DFT results

Crystal  Space group  Case  Method  Remark  Result  lab value
HfMoN2  P-6m2  (11-20) surface, 4.5 Å film  DFT-r2SCAN  -  DOS within ~0.2 eV of EF 0.549 states/eV per atom  -
2H delafossite silver aluminate  -  Sn substitutional on Al (Sn_{Al}), 1 in every 8 substituted  DFT (LDA)  doubtful: it includes the strain energy of another functional's geometry  substitution energy 5.98 eV  -
fcc cobalt (001)  -  film 19.4 angstroms in thickness  DFT-PBEsol  -  DOS within ~0.2 eV of EF 1.183 states/eV per atom; degree of spin polarisation around EF -74.70 %; maximum spin magnetic moment on a single atom 1.858 μB  -
hexagonal molybdenum phosphide (11-20)  -  film 6.5 angstroms in thickness  DFT-PBE  -  mean nearest-neighbour distance 2.414 Å; z_max − z_min of the slab's atomic positions 5.122 Å; minimum nearest-neighbour distance 2.379 Å  -
Si4GeC  Pm  -  DFT-PBEsol  -  formation energy 0.36 eV per atom  -
zinc-blende gallium phosphide  F-43m  Si substitutional on P (Si_{P}), 1 in every 16 substituted  DFT-PBE  -  substitution energy 1.76 eV  -
Ga4AlAs5  Cm  -  SevenNet-0+D3(BJ) (machine-learned potential)  -  compression modulus 66 GPa  -
GeSiO4  C2221  -  PBE+D3(BJ)  -  formation energy -2.11 eV per atom  -
PdNiSi2 (100)  Pmn21  film 3.4 angstroms in thickness  DFT-PBE  -  surface energy γ 1.38 J/m2  -
chalcopyrite CuInS2  I-42d  (110) surface, 9.9 Å film  DFT-PBE  -  surface energy γ 0.40 J/m2  -
Mn3Sn  P63/mmc  (0001) surface, 4.3 Å film  DFT (LDA)  -  work function Φ 4.26 eV  -
NaAlSi (100)  P4/nmm  film 6.1 angstroms in thickness  MACE-MPA-0 (machine-learned potential)  -  surface energy γ 0.67 J/m2  -
ilmenite CdSnO3  R-3  neutral Sn vacancy, 40-atom cell, from the pure elements  DFT (LDA)  -  ΔEf 11.47 eV  -
TaAsBr  R3m  -  DFT (LDA)  doubtful: it includes the strain energy of another functional's geometry  formation energy -0.50 eV per atom  -
cubic strontium fluoride (111)  -  film 13.3 angstroms in thickness  HSEsol  -  VBM depth below vacuum 9.38 eV  SrF2 (Fm-3m): ionisation energy 10.96 eV (printed as work function, Fermi energy plus half the gap)
sodium zinc fluoride (NaZnF3)  Pnma  (001) facet, film 5.4 angstroms in thickness  GLLB-SC  -  calculated VBM–CBM gap 7.80 eV  -
LiAuSn2  P-3m1  In substitutional on Li (In_{Li}), 1 in every 9 substituted  DFT-r2SCAN  doubtful  substitution energy 0.80 eV  -
In3GaSe3S  P3m1  neutral In vacancy (V_{In}) (next to 1 In and 3 Se), 32 atoms per supercell, pure elements as reference  DFT (LDA)  doubtful: it includes the strain energy of another functional's geometry  ΔEf 2.90 eV  -
Cu3Au-type TiPt3  -  -  DFT-PBEsol  -  lattice parameter a 3.898 Å  a = 3.898 Å (L1_2, 298 K)
Ta2NbC3  I4/mmm  N substituting for C (next to 4 Nb and 2 Ta), 1 in 15  DFT-PBEsol  -  DOS within ~0.4 eV of EF 0.328 states/eV per atom  -
CdZn4Se5  Cm  P substitutional on Se (P_{Se}) (site 5 of 5), 1 in every 15 substituted  optB88-vdW  doubtful: the moment doesn't fit the electron count, so bands are partly filled on this k-mesh  cell spin magnetic moment 0.556 μB; maximum spin magnetic moment on a single atom 0.196 μB  -
TaNbCN  P3m1  (11-20) surface, 7.5 Å film  DFT-r2SCAN  -  surface energy γ 3.11 J/m2  -
arsenic triselenide (As2Se3)  R-3m  -  PBE+D3(BJ)  -  formation energy -0.13 eV per atom  As2Se3 (phase not stated): formation enthalpy -24.5 kcal/mol, or -0.212 eV/atom (298 K)
zinc-blende indium phosphide  -  -  DFT-PBE  doubtful: it includes the strain energy of another functional's geometry  formation energy -0.22 eV per atom  formation enthalpy -75 kJ/mol (298 K, thermochemical tables)
GeSi2O6  C2  -  HSE06@PBE  -  calculated VBM–CBM gap 6.69 eV  -
TiNbAl6  C2/m  neutral Al vacancy (V_{Al}) (next to 8 Al, 1 Nb and 3 Ti), 24 atoms per supercell  DFT-PBEsol  -  DOS within ~0.4 eV of EF 0.494 states/eV per atom  -
CaMg2AsN  C2/m  -  PET-MAD-S 1.6 (machine-learned potential)  -  GH 41.72 GPa; E_Hill 99.33 GPa; ω_max(Γ) of the simulation cell 570.1 cm-1; ν (Hill average) 0.190; polycrystalline longitudinal sound velocity 6.282 km s⁻¹; vt (polycrystal) 3.885 km s⁻¹  -
WMoSe4  P-6m2  -  PBE0  -  calculated widest band gap in the vicinity of the Fermi level 1.996 eV; calculated HOMO-LUMO gap 1.996 eV  Mo0.5W0.5Se2 (monolayer, P63/mmc): optical gap 1.57 eV (monolayer, 300 K, photoluminescence)
LaAgO2 (11-20)  P63/mmc  film 9.6 angstroms in thickness  HSEsol  -  calculated VBM–CBM gap 3.57 eV  -
GeSi3  Pm  -  GFN1-xTB (tight binding)  -  calculated widest band gap in the vicinity of the Fermi level 0.264 eV; calculated HOMO-LUMO gap 0.264 eV  -
Cs4I3Br  Im-3m  -  AM05  -  polycrystalline longitudinal sound velocity 2.212 km s⁻¹; vt (polycrystal) 1.290 km s⁻¹; Debye temperature ΘD from the average sound velocity 118.6 K  -
Ge18SnC5  P31m  -  GFN1-xTB (tight binding)  -  V/N 19.3 Å^3/atom  -